Simulation summary

[r²SCAN] Zn6Pd3La2 [P-62m]: average volume per atom = 19.1 Å³ per atom
[r²SCAN] TiCu3FrS4 [P21/m]: average volume per atom = 23.0 Å³ per atom
[r2SCAN+rVV10] (H3O)2SO4·6H2O [Cc]: average volume per atom = 8.9 Å³ per atom; vs measured: volume 9.64 Å³/atom (diffraction)
[r²SCAN] Pd5InAl4 [P4/mmm]: average volume per atom = 14.9 Å³ per atom
[r²SCAN] Zr2PdPt5 [Pbam]: average volume per atom = 16.2 Å³ per atom
[r²SCAN] SnGaRh2La [P4/nmm]: average volume per atom = 20.4 Å³ per atom
[r²SCAN] SnIn2Co [Cmcm]: average volume per atom = 21.9 Å³ per atom
[r2SCAN+rVV10] La4SiSb2 [I-42d]: average volume per atom = 31.2 Å³ per atom